DFT results

* Sc3AuCN (P-3m1): r2SCAN volume 14.9 Å³ per atom
* PaSe4Br6 (P-1): r2SCAN+rVV10 volume 33.5 Å³ per atom
* NaCu3F8 (C2/m): r2SCAN volume 11.6 Å³ per atom
* VFePd14 (P4/mmm): r2SCAN volume 14.7 Å³ per atom
* Sr4RhGe (C2/c): r2SCAN volume 34.0 Å³ per atom
* spinel zinc ferrite (Fd-3m): B3LYP volume 11.0 Å³ per atom [experiment: volume 10.74 Å³/atom (diffraction)]
* Li2NbO3 (P-1): r2SCAN volume 9.4 Å³ per atom
* LaBi6O4(PO4)4 (P-1): r2SCAN volume 13.9 Å³ per atom